First-principles data

When LuS2 (space group C2/m) is calculated with DD-RSH-CAM, the calculated bandgap energy is 3.25 eV.

When tetragonal MnAg3Se4 (space group I-42m) is calculated with HSE06, the calculated bandgap energy is 0.00 eV.

We ran HSE12 on the (110) surface of CaBiO2I (space group Cmcm) (15.7 Å film) and found that its calculated bandgap energy is 4.31 eV.

We ran PBEsol on the (100) surface of BaCa (space group P4/nmm) (11.7 Å film) and found that its calculated bandgap energy is 0.00 eV.

When a (010) film of La3Au2As4 (about 8 Å thick (on the ordered crystal's own axes), with Bi for the outermost As) is calculated with HSE12+SOC, the calculated bandgap energy is 0.00 eV.

When orthorhombic LaPtGe2(001) surface (space group Cmcm) (6.6 Å thick) is calculated with HSE06, the calculated bandgap energy is 0.00 eV.

We ran HSE06 on Y2MnAsO8 (space group I-4m2) and found that its calculated bandgap energy is 3.24 eV.

When triclinic ordered Ba0.5Sr1.5SnTe3 (space group P1) is calculated with HSE06, the calculated bandgap energy is 2.02 eV.

When Nb2Al3 (space group C2/m) is calculated with optB86b-vdW, the calculated bandgap energy is 0.00 eV.

We ran HSEsol on monoclinic LiSeAsS(010) surface (space group Cm) (5.3 Å thick) and found that its calculated bandgap energy is 1.71 eV.

We ran HSE06 on rhombohedral Pt6Zn8Al (space group R-3) and found that its calculated bandgap energy is 0.00 eV.

We ran B3PW91 on orthorhombic WSSe (space group Pnnm) and found that its calculated bandgap energy is 2.03 eV. When WSSe (P3m1) is measured, the optical gap is 1.9 eV (film, 1 layer, 0 K, photoluminescence).

We ran HSE06 on the (110) surface of Y5Ag (space group P4/mmm) (10.0 Å film) and found that its calculated bandgap energy is 0.00 eV.

When a (001)-cut slab of TiNiAl2 (thickness t ≈ 12 Å (ordered-cell indices), Cu substitution at the outermost Al sites) is calculated with PBEsol, the calculated bandgap energy is 0.00 eV.

We ran HISS on TiTe5 (space group Cmcm) and found that its calculated bandgap energy is 0.00 eV.

We ran HSE06 on rhombohedral La2RhSe(11-20) surface (space group R-3m) (4.1 Å thick) and found that its calculated bandgap energy is 0.00 eV.

When the (10-11) surface of TiMo2 (space group P-3m1) (8.9 Å film) is calculated with HSE06, the calculated bandgap energy is 0.00 eV.

When tetragonal BaMg2AgZn (space group I4mm) is calculated with HISS, the calculated bandgap energy is 0.00 eV.

When orthorhombic CaLaSi2(001) surface (space group Cmcm) (13.1 Å thick) is calculated with r²SCAN, the calculated bandgap energy is 0.00 eV.

When rhombohedral Au2AgCuIn(11-20) surface (space group R3m) (5.9 Å thick) is calculated with r²SCAN, the calculated bandgap energy is 0.00 eV.

When monoclinic ordered BeHg0.5Zn1.5S3 (space group C2) is calculated with sX-LDA, the calculated bandgap energy is 2.81 eV.

We ran LDA on cubic NbMnNiAl (space group F-43m) and found that its calculated bandgap energy is 0.00 eV.

We ran HSE06 on monoclinic LiGaSSe (space group Cc) and found that its calculated bandgap energy is 3.59 eV.

We ran LDA on orthorhombic B3AlNAs2P (space group Amm2) and found that its calculated bandgap energy is 0.00 eV.